Computed values

Task: estimate the r²SCAN+rVV10 result for rhombohedral BiSbTe$_3$ (R3m, No. 160).
Answer: theoretical direct band gap 0.234 eV

Q: What does DFT (PBEsol) give for the (11$\bar{2}$0) surface of rhombohedral CdSiCTe (R3m, No. 160) (5.8 Å film)?
A: The theoretical direct band gap is 0.724 eV.

Experimentally, ZnIn2Se4 (I-42m) has a band gap of 2.0 eV (film, 295 K, optical absorption).
Task: estimate the HSE06@PBE result for the (1 0 1) surface of defect stannite ZnIn$_2$Se$_4$ (5.1 Å film).
Answer: theoretical direct band gap 2.473 eV

Task: estimate the LAK result for the (0 1 0) surface of orthorhombic Cd$_3$SeTe$_2$ (Imm2, No. 44) (13.5 Å film).
Answer: theoretical direct band gap 1.637 eV

Task: estimate the PBE0@PBE result for the (0 1 0) surface of orthorhombic CdZnF$_4$ (Cmmm, No. 65) (14.0 Å film).
Answer: theoretical direct band gap 5.989 eV

Task: estimate the DFT (PBE) result for the (0 1 0) surface of monoclinic Li$_2$ScBiS$_4$ (C2/m, No. 12) (5.7 Å film).
Answer: theoretical direct band gap 0.778 eV

Q: What does optB88-vdW give for a sheet of monoclinic HfSSe (P2$_1$/m, No. 11) (2 layers)?
A: The theoretical direct band gap is 0.894 eV.

Q: What does HSE06@PBE give for the (0001) surface of beta-Ge3N4 (P63/m) (4.7 Å film)?
A: The theoretical direct band gap is 1.374 eV.

Experimentally, bulk GaSe (P-6m2) has a smallest direct gap of 2.13 eV (10 K, quoted from Cingolani 1988).
Q: What does PBE+D3(BJ) give for a sheet of GaSe (P-6m2) (1 layer)?
A: The theoretical direct band gap is 2.164 eV.

Q: What does r²SCAN+D3(BJ)-ATM give for the (0 1 0) surface of orthorhombic YScInN$_3$ (Imm2, No. 44) (7.1 Å film)?
A: The theoretical direct band gap is 1.814 eV.

Measurements on bulk RbCl (NaCl structure, Fm-3m) find a band gap of 8.5 eV.
Task: estimate the MS2 result for the (0 0 1) surface of rock-salt RbCl (6.7 Å film).
Answer: theoretical direct band gap 5.291 eV

Q: What does HSE06@PBE give for rhombohedral NaLiCl$_2$ (R$\bar{3}$m, No. 166)?
A: The theoretical direct band gap is 6.946 eV.

Q: What does HSE06@PBE give for cubic CsRbSnBr$_6$ (F$\bar{4}$3m, No. 216)?
A: The theoretical direct band gap is 2.400 eV.

When ZrO2 (tetragonal, P42/nmc) is measured, the smallest direct gap is 5.87 eV (film, nanostructure, 5 nm layers in Al2O3 nanolaminate, Al2O3 absorption subtracted, optical transmission and reflection).
Q: What does DFT (PBE) give for the (1 0 0) surface of tetragonal ZrO$_2$ (7.2 Å film)?
A: The theoretical direct band gap is 3.570 eV.

Q: What does DFT (PBEsol) give for a (100) film of GeO$_2$ (about 11 Å thick)?
A: The theoretical direct band gap is 2.070 eV.

Q: What does HSE06@PBE give for the (11$\bar{2}$0) surface of rhombohedral CdMgSSe (R3m, No. 160) (8.4 Å film)?
A: The theoretical direct band gap is 3.030 eV.